HSE predicts that ordered AgZnAl₀.₅Ga₀.₅Te₃ (P1) (at a pressure of 3 GPa) has a theoretical minimum direct band gap of 1.325 eV. HSE gives BiTeF (P6₃mc) ((0001) biaxial strain, ε∥ = +2%, ε⊥ = 0) a theoretical minimum direct band gap of 2.005 eV, a strain energy Es of 6.528 meV/atom and an average in-plane stress (σxx + σyy)/2 (tensile > 0) of 1.744 GPa. HSE predicts that potassium phosphide (K₃P) (P6/mmm) (remark: doubtful) has a theoretical minimum direct band gap of 0.278 eV. LDA predicts that ordered Mg₀.₇₅Zn₀.₂₅O (P4/mmm) has a theoretical minimum direct band gap of 3.846 eV. B3PW91 gives Cd3Hg3S4Se2 (P3m1) a theoretical minimum direct band gap of 0.879 eV. HSE predicts that ordered Cd₀.₆Zn₀.₄S₀.₈Te₀.₂ (R3m) has a theoretical minimum direct band gap of 1.203 eV. LDA predicts that MgH₄O₂I₂ (C2/m) has a theoretical minimum direct band gap of 3.597 eV. HSE gives Ga₄Al₂P₃As₃ (P4̄m2) (+4.5% strain applied along the [100] axis) a theoretical minimum direct band gap of 1.680 eV. LDA predicts that Ba4SiGeO8 (Pmn21) (at 4 GPa) has a theoretical minimum direct band gap of 4.599 eV. DD-r²SCANH gives zincblende cadmium sulfide (+0.8% strain applied along the [111] axis) a theoretical minimum direct band gap of 2.594 eV. Measurements on unstrained CdS (sphalerite, F-43m) find a band gap of 2.42 eV (298 K). HSE predicts that zirconium diselenide (ZrSe₂) (Pbca) has a theoretical minimum direct band gap of 1.280 eV. Experiment gives ZrSe2 (P-3m1) a smallest direct gap of 1.61 eV. PBE0 predicts that Be₃CdZn₂Se₆ (P3m1) has a theoretical minimum direct band gap of 3.021 eV. SOGGA11-X predicts that AgCOBr (Pmn21) has a theoretical minimum direct band gap of 6.250 eV. HSE gives Mg₂Pb₃S₅ (R3̄m) (+2% strain applied along the [11̄00] axis) a theoretical minimum direct band gap of 1.341 eV, a strain energy Es of 1.931 meV/atom and a uniaxial stress (tension positive) of 1.342 GPa. evGW@r²SCAN predicts that ScSeF (C2/m) ((001) biaxial strain, ε∥ = +2.25%, ε⊥ = 0) has a theoretical minimum direct band gap of 4.193 eV. DD-RSH-CAM gives ZnWO4 (P2/c) (+2% uniaxial strain along [010], other dimensions held) a theoretical minimum direct band gap of 5.759 eV. HSE03 predicts that AsSeCl (P3m1) has a theoretical minimum direct band gap of 1.736 eV. revPBE0 gives SnSi₅ (I4̄m2) (under uniaxial strain of +3% in the [001] direction, other dimensions fixed) a theoretical minimum direct band gap of 1.746 eV. HSE predicts that SrPb₅Se₆ (C2/m) has a theoretical minimum direct band gap of 1.388 eV. HSE gives ordered In₀.₅Al₀.₂₅Ga₀.₂₅Se (P1) a theoretical minimum direct band gap of 1.353 eV. r²SCAN gives zirconium silicate (ZrSiO₄) (I4₁/amd) (under biaxial strain of +1% in the (110) plane) a theoretical minimum direct band gap of 5.431 eV. HSE predicts that Zn₂ScNO₂ (Cmc2₁) (constrained to the Zn₂GaNO₂ lattice) has a theoretical minimum direct band gap of 3.955 eV. LDA predicts that ordered In₀.₂Al₀.₈P (Imm2) (under +4.5% shear between [100] and [001]) has a theoretical minimum direct band gap of 1.312 eV. DD-RSH-CAM predicts that Cs5K3S2Se2 (Cm) (-2.4% uniaxial strain along [100]) has a theoretical minimum direct band gap of 4.093 eV.